First-principles data

crystal & symmetry & system & theory & WF [eV] & experimental value \\
\hline
GdCo$_2$Ga$_2$ (114) surface & I4/mmm, No. 139 & - & DFT-r2SCAN & 3.49 & - \\
orthorhombic NiGe (011) surface & Pnma, No. 62 & no spin & DFT-r2SCAN & 4.74 & - \\
YCoC (103) surface & P4$_2$/mmc, No. 131 & - & DFT-PBEsol & 3.29 & - \\
VRu$_3$Si$_2$ (0001) surface & P$\bar{3}$m1, No. 164 & - & DFT-r2SCAN & 4.50 & - \\
CeCoB$_4$ (201) surface & Cmmm, No. 65 & - & DFT-r2SCAN & 3.68 & - \\
MgIn2Sn2Sb2 & R-3m & (0001) surface & DFT-r2SCAN & 3.74 & - \\
MoCo (102) surface & P2$_1$/m, No. 11 & - & DFT-r2SCAN & 4.76 & - \\
rock-salt ScAs & Fm-3m & (100) surface & DFT-r2SCAN & 4.34 & - \\
NbMn$_2$C$_2$ (0001) surface & R$\bar{3}$m, No. 166 & - & DFT-r2SCAN & 4.28 & - \\
Fe$_5$Si$_3$ (111) surface & P4/mmm, No. 123 & - & DFT-r2SCAN & 4.45 & - \\
NbWFe$_4$ (21$\bar{3}$0) surface & P6$_3$mc, No. 186 & - & DFT-PBEsol & 4.36 & - \\
VMo (210) surface & Pm$\bar{3}$m, No. 221 & - & DFT-r2SCAN & 4.13 & - \\
Nb$_3$VN$_4$ (11$\bar{2}$8) surface & P6$_3$/mmc, No. 194 & - & DFT-r2SCAN & 3.28 & - \\
VPt3 & Pm-3m & (110) surface & DFT (LDA) & 5.10 & - \\
Ni$_2$Pd$_3$ (103) surface & I4/mmm, No. 139 & - & DFT-r2SCAN & 4.77 & - \\
Gd2CrNiSi4 & Pmmn & (100) surface & DFT-r2SCAN & 4.12 & - \\
TiFeAl (001) surface & Cmcm, No. 63 & - & DFT-PBEsol & 3.60 & - \\
orthorhombic perovskite SrRuO$_3$ (120) surface & - & - & DFT-r2SCAN & 4.24 & SrRuO3 (perovskite, Pnma): work function = 5.2 eV \\
fluorite-type CoSi$_2$ (111) surface & Fm$\bar{3}$m, No. 225 & no spin & DFT-r2SCAN & 5.24 & CoSi2 (Fm-3m): work function = 4.77 eV (photoemission in ultrahigh vacuum) \\
NiPd$_2$ (012) surface & Pnma, No. 62 & - & DFT-r2SCAN & 4.76 & - \\
Heusler Co2FeGe & Fm-3m & (110) surface & DFT-r2SCAN & 4.74 & - \\
Heusler Co$_2$HfAl (331) surface & - & - & DFT-r2SCAN & 3.86 & - \\
LiRhSn & P63/mmc & (10-10) surface & DFT-r2SCAN & 2.95 & - \\
Co$_2$MnSi (110) surface & Cmcm, No. 63 & - & DFT-r2SCAN & 4.41 & - \\